First-principles data

We ran HISS on trigonal Au2AgGa2 (P-3m1) (remark: doubtful: it relaxed to a cell whose proportions differ from the given one's by over 8%) and found that its DOS within ~0.2 eV of E_F is 0.187 states/eV per atom.
We ran rMS-RPBEl on orthorhombic Mg2AuGa3 (Pmm2) (remark: doubtful) and found that its DOS within ~0.2 eV of E_F is 0.310 states/eV per atom.
When orthorhombic Ti5Ru (Cmmm) ([100] axis strained uniaxially by +3%) is calculated with DFT (r2SCAN), the DOS within ~0.2 eV of E_F is 1.148 states/eV per atom, the strain energy E_s is 8.182 meV per atom and the longitudinal stress in uniaxial tension (+) or compression (−) is 5.438 GPa.
We ran hybrid DFT (HSE06) on cubic ordered V3Al0.5Ga0.5 (Pm-3) and found that its DOS within ~0.2 eV of E_F is 1.253 states/eV per atom.
We ran hybrid DFT (HSE06) on orthorhombic ordered Mg1.5Zn0.5Au (Cmmm) and found that its DOS within ~0.2 eV of E_F is 0.251 states/eV per atom.
We ran DFT (LDA) on orthorhombic Ta2NbWRu2 (Cmmm) and found that its DOS within ~0.2 eV of E_F is 0.753 states/eV per atom.
We ran revTPSS on rhombohedral AgInTe2 (R3m) and found that its DOS within ~0.2 eV of E_F is 0.158 states/eV per atom, its mean magnitude of the group velocity on the Fermi surface is 3.433 10⁵ m/s and its structural energy difference relative to the I-42d form is 53.06 meV per atom.
When Sr2Au (Pnnm) (+2.4% biaxial strain in the (010) plane) is calculated with DFT-PBEsol, the DOS within ~0.2 eV of E_F is 0.587 states/eV per atom, the strain energy E_s is 3.988 meV per atom and the average in-plane stress (σ_xx + σ_yy)/2 (tensile > 0) is 0.589 GPa.
When rhombohedral Nb2Cr3Mo (R-3m) ((0001) biaxial strain, ε = +0.5%) is calculated with hybrid DFT (HSE06), the DOS within ~0.2 eV of E_F is 0.589 states/eV per atom, the strain energy E_s is 0.800 meV per atom and the average in-plane stress (σ_xx + σ_yy)/2 (tensile > 0) is 1.681 GPa.
We ran DFT-PBEsol on cubic CaLaAuGa (F-43m) and found that its DOS within ~0.2 eV of E_F is 0.640 states/eV per atom, its mean magnitude of the group velocity on the Fermi surface is 4.760 10⁵ m/s, its Hill shear modulus is 23.99 GPa, its E_Hill is 63.57 GPa, its elastic stiffness coefficient c11 is 80.61 GPa and its elastic stiffness coefficient c12 is 50.29 GPa.
When tetragonal RhNiP (P4/nmm) is calculated with HISS, the DOS within ~0.2 eV of E_F is 0.082 states/eV per atom.
When monoclinic ordered Mg0.25Cd0.75Te (C2/m) is calculated with DFT (r2SCAN) (remark: doubtful: the cells may differ in a second way, such as a distortion that only some of them made, so their differences needn't come from the stated change), the DOS within ~0.2 eV of E_F is 0.103 states/eV per atom.
We ran r2SCAN+D3(BJ)-ATM+SOC on cubic Zr2MoAu (Fm-3m) and found that its DOS within ~0.2 eV of E_F is 0.772 states/eV per atom and its mean magnitude of the group velocity on the Fermi surface is 4.001 10⁵ m/s.
When YAu2As2 (P-3m1) is calculated with HISS+SOC, the DOS within ~0.2 eV of E_F is 0.228 states/eV per atom.
We ran DFT (LDA) on rhombohedral Ta2GeC (R3m) and found that its DOS within ~0.2 eV of E_F is 0.315 states/eV per atom and its mean magnitude of the group velocity on the Fermi surface is 5.865 10⁵ m/s.
We ran r2SCAN+rVV10 on L10 FePt (with the lattice vectors of RuPt) and found that its DOS within ~0.2 eV of E_F is 0.589 states/eV per atom, its mean magnitude of the group velocity on the Fermi surface is 5.775 10⁵ m/s, its DOS spin polarization near E_F is -49.47 % and its maximum local spin moment is 3.290 μ_B. In the lab, FePt (P4/mmm) shows an ordered moment of 2.8 μB (for Fe, by neutron diffraction, on a bulk sample).